crystal & symmetry & theory & result & experimental value \\
\hline
tetragonal Sr$_{2}$CuPd$_{3}$P$_{4}$ & P-4m2, tetragonal & r2SCAN & density ρ 6.318 g/cm³; mean nearest-neighbour distance 2.612 Å; unit-cell parameter a 4.277 Å; c-axis length 9.799 Å; mean first-shell distance ⟨R⟩ for the Pd site 2.452 Å & - \\
MoRhCu4 & F-43m & r2SCAN & density ρ 10.13 g/cm³; mean nearest-neighbour distance 2.493 Å; unit-cell parameter a 6.672 Å; mean distance between the molybdenum site and the 16 closest atoms 2.797 Å & - \\
trigonal SrMn$_{2}$O$_{8}$ & P-3m1, trigonal & r2SCAN+D3(BJ) & density ρ 3.227 g/cm³; mean nearest-neighbour distance 1.670 Å; unit-cell parameter a 6.231 Å; c-axis length 4.981 Å; mean distance between the strontium site and the 6 closest atoms 2.487 Å & - \\
monoclinic YS$_{2}$ & C2/m, monoclinic & HSE06 & density ρ 3.710 g/cm³; mean nearest-neighbour distance 2.505 Å; unit-cell parameter a 8.796 Å; b 4.295 Å; c-axis length 7.286 Å; lattice angle β of the conventional cell 95.50 degrees & YS2 (phase not stated): density = 4.35 g/cm³ (x-ray) \\
monoclinic Mg$_{2}$ZrVN$_{4}$ & P2/m, monoclinic & r2SCAN & density ρ 4.976 g/cm³; mean nearest-neighbour distance 2.128 Å; unit-cell parameter a 5.304 Å; b 3.069 Å; c-axis length 5.354 Å; lattice angle β of the conventional cell 109.1 degrees & - \\
hexagonal ZrW$_{2}$ & P6$_{3}$/mmc, hexagonal & r2SCAN & density ρ 13.71 g/cm³; mean nearest-neighbour distance 2.822 Å; unit-cell parameter a 5.428 Å; c-axis length 8.717 Å; mean distance between the zirconium site and the 16 closest atoms 3.198 Å & ZrW2 (Cu2Mg type, Fd-3m): density = 14.31 g/cm³ \\
monoclinic Ga$_{3}$BN$_{3}$P & Cm, monoclinic & r2SCAN & density ρ 5.127 g/cm³; mean nearest-neighbour distance 1.829 Å; unit-cell parameter a 11.88 Å; b 3.205 Å; c-axis length 5.607 Å; lattice angle β of the conventional cell 117.3 degrees & - \\
Ba2PdGa3 & Fmmm & r2SCAN & density ρ 5.810 g/cm³; unit-cell parameter a 8.976 Å; b 10.01 Å; mean distance between the barium site and the 12 closest atoms 3.573 Å & - \\
monoclinic Rh$_{3}$Te$_{4}$ & C2/m, monoclinic & r2SCAN & density ρ 8.755 g/cm³; mean nearest-neighbour distance 2.647 Å; unit-cell parameter a 13.02 Å; b 3.979 Å; c-axis length 6.865 Å; lattice angle β of the conventional cell 119.1 degrees & - \\
D019 Ti$_{3}$Sn & - & PBEsol & density ρ 6.274 g/cm³; mean nearest-neighbour distance 2.883 Å; unit-cell parameter a 5.839 Å; c-axis length 4.703 Å; mean distance between the titanium site and the 12 closest atoms 2.904 Å & density = 6 g/cm³, a = 5.916, c = 4.764 Å (hexagonal D0_19, literature value) \\
tetragonal LaFeIrGa$_{2}$ & I-4m2, tetragonal & r2SCAN & density ρ 9.373 g/cm³; mean nearest-neighbour distance 2.635 Å; unit-cell parameter a 4.094 Å; c-axis length 11.13 Å; mean distance between the gallium site and the 4 closest atoms 2.495 Å & - \\
Nb2Mn3Al & Cmmm & r2SCAN & density ρ 6.862 g/cm³; mean nearest-neighbour distance 2.671 Å; unit-cell parameter a 4.379 Å; b 13.03 Å; c-axis length 3.203 Å; mean distance between the niobium site and the 8 closest atoms 2.694 Å & - \\